Simulation summary

## HfZrO4 (HZO) [I41/amd], (110) face, film thickness 5.3 Å
HSE12s results
calculated band gap: 3.77 eV

## SnCdSCl2 [Cmcm], isolated sheet, 2L
r2SCAN+rVV10 results
hole mass (harmonic mean over directions): 2.553 m_e

## Zr3HfN [Pm-3m], neutral hafnium vacancy, periodic cell with 40 atoms
AM05 results
density of states within about 0.4 eV of the Fermi level: 0.857 states/eV per atom

## Al4Cu2Co [Cm]
HISS results
calculated band gap: 0.00 eV

## PtIr2Ti3 [P4/mmm], (101) face, film thickness 11.1 Å
r2SCAN+SOC results
work function: 4.19 eV

## cubic BaZrO3 [Pm-3m], Si substituting for O, 8.33% Si
HSE06 results
remark: doubtful
calculated widest gap near the Fermi level: 1.317 eV
expt.: undoped BaZrO3 (Pm-3m): band gap = 4.93 eV (powder, diffuse reflectance)

## HgCd2Te3 [Cc], (010) face, film thickness 13.8 Å
optB88-vdW results
remark: doubtful: it includes the strain energy of another functional's geometry
surface energy: 0.29 J/m²

## Sn3Pd12W [P4/mmm], neutral antisite tungsten on the palladium sublattice (site 1 of 5), relative to the pure elements, supercell of 32 atoms
HSE06 results
remark: doubtful: it includes the strain energy of another functional's geometry
formation energy: 0.84 eV

## AgLi2KI4 [Aem2]
HISS results
mean electron effective mass: 0.37 electron masses

## Ru3OsTi4Hf8 [I4/mmm]
r²SCAN results
volume: 18.3 Å³ per atom

## IrF4 (iridium tetrafluoride) [Fdd2], (010) face, film thickness 9.5 Å
PBEsol results
net magnetic moment: 0.40 μB per atom

## Sn3InAg4Ba2 [C222], aluminum substitutional on tin (5-fold site), 1-in-9 replacement
SevenNet-l3i5 (machine-learned potential) results
substitution energy: 0.48 eV